Calculated properties

Compound	Symmetry	Case	observed	Theory	Remark	Result
Al5Fe	P-62m, No. 189	without spin polarization	-	rMS-RPBEl	-	density of states within about 0.4 eV of the Fermi level 0.492 states/eV per atom; energy relative to the ferromagnetic start 13.36 meV per Fe atom
Sc2In2GaN5	R-3m	-	-	optB88-vdW	-	volume 11.8 Å³/atom
Zn2Pd9Fe	P4/mmm, No. 123	-	-	PBEsol	-	volume 14.2 Å³/atom
ordered LiTa0.5Nb0.5O3	R3, No. 146	-	-	MACE-MPA-0 (machine-learned potential)	-	formation energy -2.76 eV/atom
InHgPSe	R3m, No. 160	-	-	HSEsol	-	calculated band gap 0.49 eV
RuTi2	P-3m1, No. 164	-	-	LDA	doubtful: it includes the strain energy of another functional's geometry	formation energy -0.46 eV/atom
CdI2-type silicon(IV) sulfide	P-3m1, No. 164	+4.5% [0001]/[11-20] shear strain	-	rMS-RPBEl	doubtful	electron effective mass 0.39 m_e
AlWS4	Cmmm, No. 65	-	-	BEEF-vdW	-	calculated band gap 0.00 eV
C4H20Cl6Ir2O6	P-1, No. 2	-	a = 7.144, b = 7.488, c = 8.636 Å (single crystal, 100 K, single-crystal X-ray diffraction, on the paper's own axes)	r2SCAN+D3(BJ)	-	lattice constant a 7.100 Å; lattice constant b 7.384 Å; lattice constant c 8.550 Å; density 3.037 g/cm³; mean distance to the nearest neighbour 1.288 Å; shortest distance from H to its first shell of neighbours 0.979 Å
C6H12N2O4	P-1, No. 2	at p = 4 GPa	-	rVV10	doubtful: the cell isn't fully relaxed	calculated band gap 2.95 eV
MoW2Se6	P-6m2, No. 187	biaxially strained by -1.5% in the (0001) plane	-	GFN1-xTB (tight binding)	doubtful: it relaxed to a cell whose proportions differ from the given one's by over 8%	hole mass (harmonic mean over directions) 0.888 m_e; energy relative to the unstrained cell 5.086 meV/atom; mean in-plane stress, positive in tension -2.836 GPa
GaAgSe2O8	C2/m, No. 12	+2.4% [001] uniaxial strain	-	r2SCAN	-	calculated band gap 1.67 eV
CNAS (Ca3Al3Si2NbO14)	-	-	-	PBEsol	without LO-TO splitting	highest zone-center phonon 974 cm-1
Cd3MnMg4S4Te4	Cm, No. 8	+3% [010] uniaxial strain	-	PBEsol	-	volume 27.9 Å³/atom
SiSe	Fm-3m	-	-	vdW-DF	-	volume 22.7 Å³/atom
AuTa2	I4/mmm, No. 139	-	-	OFR2	-	density of states within about 0.2 eV of the Fermi level 0.594 states/eV per atom; mean Fermi velocity 5.719 10⁵ m/s
PbAl4Pt	P4/mmm, No. 123	-	-	PET-OMat-S (machine-learned potential)	doubtful: it relaxed to a cell whose proportions differ from the given one's by over 8%	elastic constant C11 121.0 GPa; elastic constant C12 22.97 GPa; elastic constant C13 45.76 GPa; elastic constant C33 117.5 GPa; elastic constant C44 -4.50 GPa
MgBa2B2O6	R-3m, No. 166	-	a = 5.343, c = 16.52 Å (X-ray diffraction)	r2SCAN	-	lattice constant a 5.351 Å; lattice constant c 16.53 Å; density 5.065 g/cm³; mean distance to the nearest neighbour 1.700 Å
magnesium metagermanate	Pnma, No. 62	constrained to the MgSiO3 lattice	-	PBEsol	-	elastic Debye temperature 850.1 K
Ni2VTaO6	R3	-	-	r2SCAN	-	calculated band gap 0.90 eV
B6NP4As	P3m1, No. 156	-	-	PET-MAD-S 1.6 (machine-learned potential)	-	volume 11.1 Å³/atom
SnInAg	F-43m, No. 216	-	-	r2SCAN	-	elastic constant C44 14.90 GPa; Poisson's ratio (Hill average) 0.400; longitudinal speed of sound in a polycrystal 3.231 km/s; transverse speed of sound in a polycrystal 1.320 km/s; elastic Debye temperature 152.8 K
Al4NiRh2	R-3m, No. 166	biaxially strained by -3% in the (0001) plane	-	HSE06	-	density of states within about 0.2 eV of the Fermi level 0.193 states/eV per atom; energy relative to the unstrained cell 27.41 meV/atom; mean in-plane stress, positive in tension -10.45 GPa
Co8Mn4VTa3	Pm-3m, No. 221	biaxially strained by +1.5% in the (111) plane	-	r2SCAN	-	density of states within about 0.4 eV of the Fermi level 0.462 states/eV per atom; spin polarisation near the Fermi level 72.94 %; largest spin moment on one atom 3.590 μB